calcium pyroniobate [C2/m, no. 12] by LDA -> mean atomic volume 15 Å³ per atom; vs measured: Ca2Nb2O7 (Pna21): volume = 12.72 Å³/atom (diffraction)
SrGaSn3 [I4mm] by SOGGA11 -> mean atomic volume 30 Å³ per atom
In3AlNAs3 [Cm] by PBEsol -> mean atomic volume 23 Å³ per atom
orthorhombic barium disilicide, under uniaxial strain of -2% in the [010] direction by PBEsol -> mean atomic volume 28 Å³ per atom; vs measured: unstrained BaSi2 (Pnma): volume = 29.03 Å³/atom (diffraction)
CsCl-type MnPd, biaxially strained by +2% in the (110) plane by PBEsol (remark: not the ground state) -> mean atomic volume 15 Å³ per atom; vs measured: unstrained MnPd (Pm-3m): volume = 15.63 Å³/atom (diffraction)
AgBC4P2N2 [Cmm2, no. 35] by MS0 -> mean atomic volume 22 Å³ per atom
Tl2HSI [P4mm, no. 99] by PET-OMat-S (machine-learned potential) -> mean atomic volume 32 Å³ per atom
Al5As3Bi2 [R3m, no. 160] by MACE-MPA-0 (machine-learned potential) -> mean atomic volume 27 Å³ per atom
Cu2In4SbAsTe4 [C222, no. 21] by PET-MAD-S 1.6 (machine-learned potential) -> mean atomic volume 31 Å³ per atom
LuBrI2 [P21/m, no. 11] by PBEsol -> mean atomic volume 37 Å³ per atom
CaIrMnSi2 [I-4m2, no. 119] by optB88-vdW -> mean atomic volume 17 Å³ per atom
SrCaY2Au4Zn4 [C2/m, no. 12], biaxially strained by +2.4% in the (001) plane by PBEsol -> mean atomic volume 22 Å³ per atom
zinc-blende CdTe [F-43m], -0.8% uniaxial strain along [110] by HSE06 -> mean atomic volume 35 Å³ per atom; vs measured: unstrained CdTe (F-43m): volume = 34.01 Å³/atom (diffraction)
wurtzite CdS [P63mc], -2% uniaxial strain along [0001] by PET-OMat-S (machine-learned potential) -> mean atomic volume 26 Å³ per atom; vs measured: unstrained CdS (P63mc): volume = 25.12 Å³/atom (diffraction)
Mo2IrSi3 [P4/mmm, no. 123], biaxially strained by +1% in the (110) plane by vdW-DF-cx -> mean atomic volume 14 Å³ per atom
Mg2WPt3 [P4/mmm, no. 123] by WC -> mean atomic volume 15 Å³ per atom
SnGe4SSe4 [R3m, no. 160], under uniaxial strain of -3% in the [0001] direction by SevenNet-l3i5 (machine-learned potential) -> mean atomic volume 24 Å³ per atom
HIrSSe [R3m, no. 160] by MS-PBEl -> mean atomic volume 19 Å³ per atom
NaBeSb [P-6m2, no. 187] by r2SCAN -> mean atomic volume 24 Å³ per atom; vs measured: NaBeSb (P63/mmc): volume = 23.10 Å³/atom (diffraction)
ZrVSi [P4/nmm, no. 129] by r2SCAN -> mean atomic volume 16 Å³ per atom; vs measured: volume = 16.41 Å³/atom (diffraction)
Ca2Pt3Sb [R-3m] by PBEsol -> mean atomic volume 20 Å³ per atom
Nb2Mo [P4/mmm, no. 123] by HSE03 -> mean atomic volume 17 Å³ per atom
Na2Li2SSe [P4mm, no. 99] by HSE06 -> mean atomic volume 19 Å³ per atom
SrNb2S6 [C2/m] by SevenNet-0 (machine-learned potential) -> mean atomic volume 26 Å³ per atom
Ti2CuB2 [P4/mbm] by SevenNet-0 (machine-learned potential) -> mean atomic volume 11 Å³ per atom
SrRhZn [Imma, no. 74] by r2SCAN -> mean atomic volume 20 Å³ per atom
Ti4CN3 [P2/m] by r2SCAN+SOC -> mean atomic volume 10 Å³ per atom
Fe2Co2Al [R-3m, no. 166] by r2SCAN -> mean atomic volume 12 Å³ per atom
MgCd2Hg2S5 [Imm2, no. 44] by PET-OMAD-S (machine-learned potential) -> mean atomic volume 24 Å³ per atom
In2SSe2 [Imm2] by r2SCAN+D4 -> mean atomic volume 28 Å³ per atom
tantalum monoxide [R-3m, no. 166], under an applied pressure of 8 GPa by LDA -> mean atomic volume 10 Å³ per atom; vs measured: TaO (Fm-3m) at ambient pressure: volume = 10.50 Å³/atom (diffraction)
NaRbKAs [F-43m, no. 216] by HSE12s -> mean atomic volume 34 Å³ per atom